| Crystal | Space group | Case | Theory | Remark | Magnetic moment per atom [μB per atom] | lab value |
|---|---|---|---|---|---|---|
| MnFeCoNi₉ | Amm2 | - | LDA | - | 1.10 | - |
| B20 manganese silicide | P2₁3 | - | rev-vdW-DF2 | - | 0.46 | saturation moment per atom 0.2 μB (cubic B20, single crystal, SQUID magnetometry) |
| layered Li₂MnO₃ | - | ε_[100] = -1.5%, uniaxial | RPBE | not the ground state | 0.50 | - |
| La2CoTiO6 | Fm-3m | - | r2SCAN | not the ground state | 0.30 | - |
| Fe₃PtPd₂ | P4/mmm | - | LDA (VWN) | - | 1.62 | - |
| Fe2N | P-31m | - | r2SCAN | - | 1.38 | Fe2N (ζ, Pbcn): saturation moment per atom 0.033 μB (0 K) |
| MgCrPBr | Pmm2 | shear strain of +1.5% between the [010] and [001] directions | revPBE | - | 1.00 | - |
| ordered Mn₂Ga₀.₅Al₀.₅P₂ | C2/m | - | r2SCAN | - | 0.76 | - |
| W₃Mo₃Co₇ | R3m | - | PBEsol | - | 0.14 | - |
| CoFe | Pm3̄m | - | WC | - | 2.21 | saturation moment per atom 2.35 μB (CuZn type, 0 K, ordered state) |
| HFeSe₂ | Pnnm | - | LDA | - | 0.17 | - |
| Fe₃Co₈Pd | P2/m | +2% equibiaxial strain in (010) | PBE | - | 1.75 | - |
| silver chromium dioxide (AgCrO₂) | P2/m | - | RPBE | - | 0.00 | - |
| Cr4ZrVC4 | C2/m | - | PBE | - | 0.08 | - |
| CoNi₃O₄ | Cmmm | ε_[001] = +3%, uniaxial | PBE | - | 1.06 | - |
| Fe2NiB3 | Cmcm | -3% biaxial strain in the (001) plane | PBE | - | 0.16 | - |
| LaYCo2O6 | P-3m1 | - | PBEsol | not the ground state | 0.44 | - |
| Sm2O3 | P-3m1 | on the lattice of Nd2O3 | PBEsol | - | 2.00 | - |
| ordered VWSn₀.₂₅Si₀.₇₅ | P4̄3m | - | vdW-DF-cx | - | 0.29 | - |
| MoReTe₄ | P6̄m2 | - | LDA | - | 0.01 | - |
| ferrous selenide (FeSe) | Cmme | +0.5% equibiaxial strain in (001) | rev-vdW-DF2 | - | 0.00 | - |
| Mn₆SnBi | P6̄m2 | - | PBEsol | - | 1.31 | - |
| B27 iron monoboride | - | ε_[010] = +2.25%, uniaxial | PBE | - | 0.57 | unstrained FeB (beta-FeB type, Pnma): saturation moment per atom 0.55 μB (4 K, magnetometry) |
| Mn₂SbBr | R3m | - | rev-vdW-DF2 | - | 0.00 | - |